First-principles data

- W<sub>4</sub>S<sub>4</sub>Se<sub>3</sub>Te in Pm: GFN1-xTB (tight binding) (remark: doubtful: it relaxed to a cell whose proportions differ from the given one's by over 8%) m<sub>e</sub>* 0.60 m_0
- LuZr in P-3m1, 4 + 4 superlattice: DFT (PBE) density of electronic states g(E) within roughly 0.4 eV on either side of the Fermi level 1.307 states/eV per atom
- Hf<sub>2</sub>TaNbC<sub>2</sub>N<sub>2</sub> in R3m, 2 + 2 superlattice: DFT (PBE) density 12.27 g/cm³, nearest-neighbor distance averaged over all atoms 2.241 Å, length of lattice vector a 3.189 Å, length of lattice vector c 62.93 Å, mean interatomic distance between niobium and its 6 nearest neighbouring atoms 2.257 Å, mean interatomic distance between tantalum and its 6 nearest neighbouring atoms 2.243 Å
- BeBr2 in Ibam: HSE06@PBE calculated band-gap energy 6.53 eV
- CdZn3SeSTe2 in P3m1, #156, 3 + 3 superlattice: optB86b-vdW enthalpy of formation -0.49 eV per atom
- ScAlIn<sub>2</sub>N<sub>4</sub> in P2/m, 1 + 1 superlattice: WC direction-averaged hole mass m<sub>h</sub> (harmonic mean) 0.460 m_0
- Ga2AlInN2As2 in P3m1, 2 + 2 superlattice: DFT (PBEsol) calculated band-gap energy 0.00 eV
- ScYInGaN<sub>4</sub> in R-3m, 2 + 2 superlattice: DFT (PBEsol) m<sub>e</sub>* 0.40 m_0
- ZnAl2S4, sheet, two layers, parallel, S over a deeper S: vdW-DF-cx density of electronic states g(E) within roughly 0.2 eV on either side of the Fermi level 0.111 states/eV per atom
- Hf3CN in R-3: PET-OMat-S (machine-learned potential) average volume per atom 14.4 Å³/atom
- CdSc<sub>2</sub>Se<sub>4</sub>, freestanding sheet, two layers, turned 180°, Se over Sc: DFT (PBEsol) (remark: doubtful) ionisation energy 5.31 eV
- Na<sub>6</sub>ZnAl<sub>2</sub> in C2/m: SevenNet-l3i5 (machine-learned potential) Hill shear modulus 6.67 GPa, Hill-averaged Young's modulus 17.80 GPa, largest normal-mode wavenumber at the simulation cell's Brillouin-zone center 268.3 cm-1, ν<sub>VRH</sub> 0.334, polycrystalline longitudinal elastic wave velocity v<sub>l</sub> 3.956 km/s, v<sub>t</sub> (polycrystal) 1.973 km/s
- Y<sub>6</sub>AlGaC<sub>2</sub> in Fm-3m, 1 + 1 superlattice: DFT-LDA average volume per atom 21.8 Å³/atom
- Cd<sub>2</sub>ZnS<sub>3</sub> in P3m1: revPBE+D3(BJ) (remark: doubtful: it includes the strain energy of another functional's geometry) enthalpy of formation -0.71 eV per atom
- nickel monoboride in Pnma: MACE-MPA-0 (machine-learned potential) average volume per atom 7.9 Å³/atom; vs experimental value: NiB (Cmcm): volume 8.02 Å³/atom (diffraction)
- MnFeNi<sub>2</sub> in I4/mmm: MEAM (force field) (remark: doubtful: it relaxed to a cell whose proportions differ from the given one's by over 8%) B<sub>0</sub> 176 GPa
- Ru2NiPtGeSi3 in Pm, 1 + 1 superlattice: MACE-MPA-0 (machine-learned potential) θ<sub>D</sub>^el 406.9 K
- rutile vanadium dioxide: LDA+U net spin moment 0.33 μ_B/atom
- PbGeSn2S2Se2 in P4/mmm, 1 + 1 superlattice: DFT-LDA density 6.466 g/cm³, nearest-neighbor distance averaged over all atoms 2.781 Å, length of lattice vector a 4.070 Å, length of lattice vector c 11.46 Å, mean interatomic distance between lead and its 6 nearest neighbouring atoms 2.925 Å, mean interatomic distance between germanium and its 6 nearest neighbouring atoms 2.822 Å
- SnSSe, freestanding sheet, two layers, turned 180°, Se over Se: r2SCAN+D3(BJ) (remark: doubtful) electron affinity χ 5.56 eV
- rutile HfO2 in P42/mnm: DFT (PBEsol) average volume per atom 12.5 Å³/atom; vs experimental value: HfO2 (P21/c): volume 11.53 Å³/atom (diffraction)
- CdCl2, sheet, two layers, turned 180°, Cl over a deeper Cl: PBEsol+D3 electron affinity χ 4.39 eV
- InGaPSb in P3m1: PET-MAD-S 1.6 (machine-learned potential) enthalpy of formation -0.23 eV per atom
- LaYCF in R-3m, 2 + 2 superlattice: optB88-vdW average volume per atom 18.0 Å³/atom
- Hf2CN in P4/mmm, 3 + 3 superlattice: DFT (PBE) density 13.12 g/cm³, nearest-neighbor distance averaged over all atoms 2.262 Å, length of lattice vector a 3.246 Å, length of lattice vector c 13.80 Å, mean interatomic distance between nitrogen and its 6 nearest neighbouring atoms 2.301 Å, mean interatomic distance between carbon and its 6 nearest neighbouring atoms 2.294 Å
- rock salt magnesium selenide: GW (G0W0 from PBE) calculated band-gap energy 2.89 eV; vs experimental value: MgSe (zincblende, F-43m): band gap 4.0 eV
- HfSi<sub>2</sub>C<sub>3</sub> in P6<sub>3</sub>mc: DFT (PBEsol) direction-averaged hole mass m<sub>h</sub> (harmonic mean) 0.465 m_0
- Cs<sub>2</sub>AgBi in Cmcm: DFT (PBE) length of lattice vector a 11.93 Å, lattice constant b 8.642 Å, length of lattice vector c 7.148 Å, density 5.251 g/cm³, nearest-neighbor distance averaged over all atoms 3.386 Å, mean interatomic distance between silver and its 2 nearest neighbouring atoms 2.808 Å
- niobium diselenide, freestanding sheet: DFT (PBE) density of electronic states g(E) within roughly 0.2 eV on either side of the Fermi level 0.887 states/eV per atom
- Hf<sub>2</sub>SiGeO<sub>8</sub> in I-4: DFT (PBE) (remark: doubtful) direction-averaged hole mass m<sub>h</sub> (harmonic mean) 1.476 m_0
- HfZrSe<sub>2</sub>Te<sub>2</sub> in Cm, 1 + 1 superlattice: DFT-LDA average volume per atom 25.6 Å³/atom
- K<sub>2</sub>TlInO<sub>2</sub>Se<sub>2</sub> in Pmm2, 2 + 2 superlattice: DFT (PBEsol) density of electronic states g(E) within roughly 0.4 eV on either side of the Fermi level 0.205 states/eV per atom